Pd₃Ti in I4/mmm
functional: phonons alone in r2SCAN, at 300 K
mean free path of electrons at 300 K in r2SCAN: 12.1 nm

BeOsTh in Imma
functional: r2SCAN+rVV10
theoretical band gap: 0.00 eV

SnSr₃Te₄ in Fmm2
functional: r2SCAN+rVV10
energy above competing phases: 21 meV/atom

Ga₂BeO₄ in I4̄2d
functional: DFT-HSE06
theoretical band gap: 4.76 eV

HfLiCsTe₃ in Cmcm
functional: DFT-r2SCAN
remark: without LO-TO splitting
highest zone-center phonon frequency: 385 cm-1

SnSr₂S₄ in Ama2
functional: r2SCAN+rVV10
theoretical band gap: 3.03 eV

scheelite-type ScVO4 in I41/a
functional: DFT-HSE06
theoretical band gap: 3.98 eV
measured: ScVO4 (I41/amd): optical gap 3.49 eV (77 K, lowest band of the luminescence excitation spectrum)

ZrS₃C₂N₂ in C2/m
functional: r2SCAN+rVV10
lowest optical vibration: -41 cm⁻¹
highest vibration at Γ, with the longitudinal shift: 2177 cm⁻¹

KSi₂BO₆ in I4₁/a
functional: DFT-r2SCAN
electronic permittivity: 2.43

NiYSi₂ in Cmcm
functional: DFT-r2SCAN
width of the hyperbolic range of photon energy: 0.00 eV
chroma C*: 3
lightness L*: 75
redness a*: 0.00
yellowness b*: 3
least plasma energy over polarisations: 3.95 eV

Ac₂O₂CN₂ in P3̄m1
functional: r2SCAN+rVV10
static dielectric constant: 11.4

2H-WSeS in P6₃mc
functional: DFT-r2SCAN
electronic permittivity: 10.61
lowest optical vibration at Γ: 16 cm⁻¹
highest vibration at Γ, with the longitudinal shift: 419 cm⁻¹
polar coupling factor 1/ε∞ − 1/ε0: 0.0008